Simulation summary

Sr2ZnN2 in I4/mmm by r²SCAN => calculated electronic band gap 1.14 eV
Zr₃Cu₂Zn in Fd3̄m, cubic by r²SCAN => crystal density 7.43 g/cc, energy relative to competing phases 57 meV per atom, cohesive energy of the solid 4.54 eV per atom, D(EF) 1.02 per eV per atom
Y₃NiAl₃Ge₂ in P6̄2m, hexagonal by linear response in r²SCAN => electron-phonon coupling strength 0.40
LiMgIn in P6₃/mmc, hexagonal by r²SCAN => intermediate principal plasma energy normalized to the largest 0.90, total solar absorptance of a smooth, flat surface 22 %, daylight transmittance at a film thickness of 10 nm 25 %, plasmonic FOM (−Re ε/Im ε) at 633 nm 1.08, R at 633 nm 75 %, variation of reflectance R with polarisation at 633 nm 0 points
Mo₄Ru in R3̄m, rhombohedral by r²SCAN => volume per atom 15.3 Å³/atom
Ca₂MgPd₂ in Immm, orthorhombic, (011) surface plane by r²SCAN => surface energy 0.88 J m⁻²
Zr3RuO in Pnma by r²SCAN with the coupling to phonons => electronic heat capacity coefficient calculated with r2SCAN, after any correction for spin-orbit interaction 10.77 mJ/(mol K²)
Ca₂FeO₃Cl in P4/nmm, tetragonal by r²SCAN, with HSE06's ε∞ => highest Γ-point phonon frequency including LO–TO splitting 747 cm^-1
Ba2Sr5B4S13 in C2/c by HSE06 => heat of formation -1.61 eV per atom
Ti₅Co₆In in P3̄m1, trigonal by r²SCAN => volume per atom 13.6 Å³/atom
Ba₄GeP₄ in P4̄3n, cubic by r²SCAN+rVV10 => κL along the highest-κ direction at 300 K (r2SCAN, BTE) 2.38 W/(m K)
Ba₂HfTiO₆ in P4mm, tetragonal by HSE06 => total magnetic moment per atom 0.00 Bohr magnetons per atom
chalcopyrite CuGaTe2 in I-42d by HSE06 with spin-orbit coupling where it matters, averaged at 300 K, over all directions => HSE06 mean hole effective mass mh* 0.39 m_e; vs experimental value: CuGaTe2 (I-42d): hole mass = 0.65 m_e (powder, doped, 300 K, density-of-states mass from measured Seebeck and Hall data)
Ga2GeTe in I-42d by r²SCAN => max. k_t² 1.2 %, maximum longitudinal piezoelectric strain coefficient 5.2 pC/N, maximum longitudinal piezoelectric stress coefficient 0.43 C/m2, largest thin-film transverse piezoelectric coefficient e31,f 0.40 C/m2, maximum longitudinal piezoelectric voltage coefficient 34.7 mV m/N, maximum piezoelectric energy-harvesting FOM (e31,f)²/(ε_0ε_r) 1.2 GPa
Ga₄GeSb₂Se in I4̄, tetragonal by r²SCAN => bulk modulus K 56 GPa
La₃Hg₁₃ in Amm2, orthorhombic by r²SCAN => width of the hyperbolic energy window 0.00 eV, C* value in CIELAB colour space 4, lightness L* 80, red–green coordinate a* 3, colour coordinate b* 2, minimum plasma frequency over polarization directions 3.10 eV